How well do first-principles methods describe Na3SmBr6 (R-3)?

Lattice constant a: lab: 7.408 Å (single crystal, single-crystal XRD) | calculated: DFT (PBEsol) 7.377 Å
Lattice constant c: lab: 19.989 Å (single crystal, single-crystal XRD) | calculated: DFT (PBEsol) 20.22 Å